Computed values

- zircon-type scandium phosphate (space group I4_1/amd), ion: O, by: vacancy, directions: 3: r2SCAN (on a learned potential's structures, which DFT didn't relax again where its forces were small, with any size correction from that potential's own relaxations) migration barrier for O by vacancies in all three directions 1.78 eV
- RuIr5 (space group Cmmm): DFT-r2SCAN elongation of the equilibrium shape 1, flatness of the equilibrium shape 1.026, mean surface energy of the equilibrium shape 2.75 J/m², formation energy of a 5 nm particle 0.278 eV per atom, sphericity of the equilibrium shape 0.92
- HfPtZn2 (space group Cmcm), (041) surface plane: DFT-r2SCAN surface energy 1.54 J/m2
- Ba2VO4 (space group P2_1/c): r2SCAN+U energy of a vacancy of O in a face 5.46 eV
- A15 Ti3Ir (space group Pm-3n): r2SCAN+rVV10 volume 15.5 Å³/atom; vs measured: volume 15.64 Å³/atom (diffraction)
- La3Ni (space group Pnma), (001) surface plane: DFT-r2SCAN adsorption energy of COOH by r2SCAN -2.84 eV, adsorption energy of HCOO by r2SCAN -4.70 eV, adsorption energy of COOH less that of HCOO by r2SCAN 1.865 eV
- LiNbO2 (space group P63/mmc): DFT-r2SCAN Fröhlich coupling α of the electrons 1.64, binding of the electrons' large polaron 110.3 meV, Fröhlich coupling α of the holes 0.84, binding of the holes' large polaron 55.9 meV, mass of the holes' large polaron 0.799 mₑ, electronic permittivity behind the polarons 8.26
- Pr2Ni12As7 (space group P-6): DFT-r2SCAN volume 14.0 Å³/atom